Calculated properties

According to r2SCAN, Zr3Al4 (Immm) has a density of 4.791 g/cm³, a mean distance to the nearest neighbour of 2.714 Å, a lattice constant a of 3.292 Å, a lattice constant b of 4.328 Å, a lattice constant c of 18.57 Å and a mean distance from the Al site to its first shell of neighbours of 2.570 Å. Experiment gives GeBi2Te4 (trigonal, R-3m) a density of 7.512 g/cm³ (calculated from X-ray cell). According to r2SCAN, GeBi<sub>2</sub>Te<sub>4</sub> (I-4m2, tetragonal) has a density of 7.067 g/cm³, a mean distance to the nearest neighbour of 3.044 Å, a lattice constant a of 6.203 Å, a lattice constant c of 12.22 Å and a mean distance from the Bi site to its 6 nearest neighbours of 3.115 Å. According to PBEsol, LuCo2As2 (I4/mmm) has a density of 9.853 g/cm³, a mean distance to the nearest neighbour of 2.436 Å, a lattice constant a of 3.911 Å, a lattice constant c of 9.753 Å and a mean distance from the Lu site to its 16 nearest neighbours of 3.081 Å. At the PBEsol level, Cd<sub>2</sub>HgZnSeTe<sub>3</sub> (Pmm2, orthorhombic) shows a density of 6.340 g/cm³, a mean distance to the nearest neighbour of 2.641 Å, a lattice constant a of 4.449 Å, a lattice constant b of 8.895 Å, a lattice constant c of 6.304 Å and a mean distance from the Cd site to its 4 nearest neighbours of 2.761 Å. At the r2SCAN+rVV10 level, Mg<sub>2</sub>MnBr<sub>6</sub> (R-3, rhombohedral) shows a density of 4.059 g/cm³, a mean distance to the nearest neighbour of 2.670 Å, a lattice constant a of 6.631 Å, a lattice constant c of 18.79 Å and a mean distance from the Mg site to its 6 nearest neighbours of 2.668 Å. At the r2SCAN level, Cd<sub>3</sub>Hg<sub>4</sub>SSe<sub>6</sub> (Cm, monoclinic) shows a density of 6.772 g/cm³, a mean distance to the nearest neighbour of 2.634 Å, a lattice constant a of 14.37 Å, a lattice constant b of 4.341 Å, a lattice constant c of 13.00 Å and a β of the conventional cell of 95.72 °. At the r2SCAN level, In<sub>2</sub>SnF<sub>6</sub> (Fm-3m, cubic) shows a density of 4.766 g/cm³, a mean distance to the nearest neighbour of 2.222 Å, a lattice constant a of 8.637 Å and a mean distance from the In site to its 12 nearest neighbours of 3.059 Å. According to r2SCAN, Mg2Hg2ZnTe5 (R3m) (R3m order with 12% unlike pairs) has a density of 5.730 g/cm³, a mean distance to the nearest neighbour of 2.767 Å, a lattice constant a of 4.556 Å and a lattice constant c of 111.5 Å. At the HSE06 level, PbCaSn<sub>2</sub>O<sub>6</sub> (P4/mmm, tetragonal) shows a density of 7.286 g/cm³, a mean distance to the nearest neighbour of 2.187 Å, a lattice constant a of 5.721 Å, a lattice constant c of 4.043 Å and a mean distance from the Pb site to its 12 nearest neighbours of 2.882 Å. As measured, HfW2 (Fd-3m) has a density of 17.03 g/cm³ (Cu2Mg type) and a = 7.582 Å (diffraction). At the PBEsol level, C15 HfW<sub>2</sub> shows a density of 16.91 g/cm³, a mean distance to the nearest neighbour of 2.820 Å, a lattice constant a of 7.542 Å and a mean distance from the W site to its 6 nearest neighbours of 2.667 Å. According to r2SCAN, MgHfPt4Ga2 (Amm2) has a density of 14.29 g/cm³, a mean distance to the nearest neighbour of 2.602 Å, a lattice constant a of 7.193 Å, a lattice constant b of 3.339 Å, a lattice constant c of 10.87 Å and a mean distance from the Hf site to its 13 nearest neighbours of 2.943 Å. At the PBEsol level, BaMg<sub>2</sub>Hg<sub>3</sub>O<sub>6</sub> (C2/m, monoclinic) shows a density of 7.694 g/cm³, a mean distance to the nearest neighbour of 2.052 Å, a lattice constant a of 5.990 Å, a lattice constant b of 10.44 Å, a lattice constant c of 6.353 Å and a β of the conventional cell of 106.2 °.